Calculated properties

PBE+U gives orthorhombic Fe6 Mg4 Mo1 O16 (Fmm2) a volume of 14.8 Å³/atom.
BEEF-vdW predicts that orthorhombic PdGe (-1.2% isotropic strain within the (001) plane) has a volume of 16.8 Å³/atom. Experimentally, unstrained PdGe (Pnma) has a volume of 15.75 Å³/atom (diffraction).
r2SCAN-L predicts that L10 FeNi (P4/mmm) (+1.2% uniaxial strain along [001]) has a volume of 11.2 Å³/atom. As measured, unstrained FeNi (P4/mmm) has a volume of 11.49 Å³/atom (diffraction).
MACE-MPA-0 (machine-learned potential) predicts that rhombohedral S2 Se2 Sn5 Te1 (R3m) (+0.8% isotropic strain within the (10-10) plane) has a volume of 28.1 Å³/atom.